DFT results

Calculations on a (100)-oriented NbSi2C3 surface (space group Imm2) (9.4 Å film) with PBEsol yield a theoretical bandgap energy of 0.00 eV. Calculations on a (110)-oriented AgPd2Ca3 surface (space group P4/mmm) (5.0 Å film) with r²SCAN yield an avg. NN distance rNN of 2.830 Å, a slab thickness d between the centres of the outermost atoms of 2.872 Å and a minimum distance between any two atoms of 2.789 Å. With r²SCAN, we obtain for the point defect Cr_Pt in Cr3Si-type PtNb3 (1 in 8) a lattice constant a of 5.164 Å, a mean dopant–neighbour distance over the 12 closest atoms of 2.840 Å and a change in average atomic volume of -0.405 %. Calculations on a (100)-oriented vanadium dioxide surface (space group I4/m) (15.0 Å film) with PBEsol yield a WF of 5.58 eV. Experimentally, VO2 (P21/c) has a work function of 4.81 eV. Calculations on ZnMg3Hg2SSe5 (space group Cm) with HSE06 yield a mean bond length at the Zn site for 4-fold coordination of 2.492 Å and a mean bond length at the Mg site for 4-fold coordination of 2.561 Å. Calculations on the neutral point defect H_i in Pd2YLa (space group P4/mmm) (32-atom cell, from the pure elements) with r²SCAN yield a defect formation energy of -0.39 eV. With rev-vdW-DF2, we obtain for the point defect Br_I in antimony selenoiodide (space group P2_1/c) (1 in 12) a substitution energy E_sub of -0.22 eV. With LDA, we obtain for a (100)-oriented CdKRbO2 surface (space group I4mm) (8.0 Å film) (remark: doubtful: it includes the strain energy of another functional's geometry) a surface energy per unit area of 0.44 J m⁻². With rev-vdW-DF2, we obtain for a (100)-oriented Al2InAs3 surface (space group Pmn2_1) (8.2 Å film) (remark: doubtful: it includes the strain energy of another functional's geometry) a surface energy per unit area of 0.75 J m⁻². Calculations on NiRh2 (space group Pmmn) with PBEsol yield a lowest optical phonon frequency at Γ (imaginary shown as negative) of 104.0 cm⁻¹. With PBEsol, we obtain for a (11-20) film of W2Al (about 13 Å thick ({110} on the underlying cubic axes), with Pt for the outermost Al) a theoretical bandgap energy of 0.00 eV. With HSE06, we obtain for the point defect Al_B in ScLi3B2O6 (space group P2_1/c) (1 in 8) a theoretical widest gap in the density of states around EF of 6.748 eV and a theoretical energy of the lowest unoccupied state relative to the highest occupied state of 6.748 eV. Calculations on a (010)-oriented CoCa2TeO6 surface (space group P2_1/c) (11.2 Å film) with rMS-RPBEl yield an ionization energy of 4.98 eV. With LDA, we obtain for Cu2Ag7 (space group C2/m) (remark: doubtful) a mean density of states in a window of roughly ±0.4 eV centred on EF of 0.262 states/eV per atom. Calculations on CrSiTe3 (space group R-3) with r2SCAN+D3(BJ) yield a largest single-site spin moment (m_max) of 3.319 Bohr magnetons. In experiments on it, the ordered moment is 2.86 μB (layered rhombohedral, single crystal, for Cr, 2 K, dc magnetization). With HISS, we obtain for Ag2RhF8 (space group C2/m) a largest single-site spin moment (m_max) of 0.739 Bohr magnetons. With PBEsol, we obtain for Pb2SrB3P3O15 (space group C2) an E_mix (ref. PbBPO5 and SrBPO5, both P3221) of 0.056 meV atom⁻¹. With r²SCAN, we obtain for InCuHfSe3 (space group Cmcm) a lattice constant a of 3.827 Å, a lattice parameter b of 14.47 Å and a lattice parameter c of 10.10 Å. With B3PW91, we obtain for the point defect P_S (site 3 of 4) in Zn3Cd4S4Se3 (space group R3m) (1 in 12) a theoretical energy of the lowest unoccupied state relative to the highest occupied state of 0.000 eV. With LDA, we obtain for Al7NiRu6 (space group R-3) a mean density of states in a window of roughly ±0.4 eV centred on EF of 0.694 states/eV per atom. Calculations on a slab model of the (111) surface of Cu2P (about 12 Å thick, with Au for the outermost Cu) with HISS+SOC yield a theoretical bandgap energy of 0.00 eV. With r²SCAN, we obtain for Lu2SiGeO7 (space group Cm) a mean bond length at the Si site for 4-fold coordination of 1.637 Å. With PET-OMAD-S (machine-learned potential), we obtain for MgBeSi2As2P2 (space group C2) a G_Hill of 39.64 GPa, a Young's modulus (Voigt–Reuss–Hill average) of 101.3 GPa, a highest phonon frequency at q = 0 for the cell used in the calculation of 506.9 cm⁻¹, an E_mix (ref. MgBeSi2As4 and MgBeSi2P4, both I-4) of 4.621 meV atom⁻¹, a Voigt-Reuss-Hill Poisson ratio ν_VRH of 0.278 and a longitudinal sound velocity vl (polycrystalline) of 6.377 km s⁻¹. Calculations on a (110)-oriented ReNbS2Te2 surface (space group Imm2) (15.3 Å film) with r²SCAN (remark: doubtful: it includes the strain energy of another functional's geometry) yield a surface energy per unit area of 0.43 J m⁻².